cubic SrZrO3 in Pm-3m
functional: PBE
volume: 14.5 Å³ per atom
observed: SrZrO3 (Pnma): volume 13.79 Å³/atom (diffraction)

zinc-blende GaP in F-43m, +2.4% biaxial strain in the (001) plane
functional: PBE
volume: 21.4 Å³ per atom
observed: unstrained GaP (F-43m): volume 20.24 Å³/atom (diffraction)

MnRhCd2 in Fm-3m, at 6 GPa
functional: PBE
volume: 16.3 Å³ per atom

AgSbS₂ in R3m, no. 160
functional: PBE
volume: 24.1 Å³ per atom
observed: AgSbS2 (C2/c): volume 23.17 Å³/atom (diffraction)

rock-salt LaN in Fm3̄m, no. 225
functional: PBE
volume: 18.7 Å³ per atom
observed: volume 18.30 Å³/atom (diffraction)

ordered Si₀.₅Ge₀.₅ in Fm3̄m, no. 225
functional: PBE
volume: 18.0 Å³ per atom

SiO2 in P6222, +1% uniaxial strain along [0001]
functional: Vashishta (force field)
volume: 13.4 Å³ per atom
observed: unstrained SiO2 (P6222): volume 13.23 Å³/atom (diffraction)

CeTi in R-3m
functional: TPSS
volume: 21.4 Å³ per atom

KLaTe₂ in R3̄m, no. 166
functional: MACE-MPA-0+D3(BJ) (machine-learned potential)
volume: 37.9 Å³ per atom
observed: volume 38.36 Å³/atom (diffraction)

RhCo in R3̄m, no. 166
functional: MACE-MPA-0 (machine-learned potential)
volume: 13.0 Å³ per atom

CuIn₂Al₃O₈ in Cm, no. 8
functional: PBE
volume: 11.4 Å³ per atom

Pb₂CuTeO₆ in I4/m, no. 87, (001) in-plane biaxial strain of +1%
functional: r2SCAN+rVV10
volume: 12.8 Å³ per atom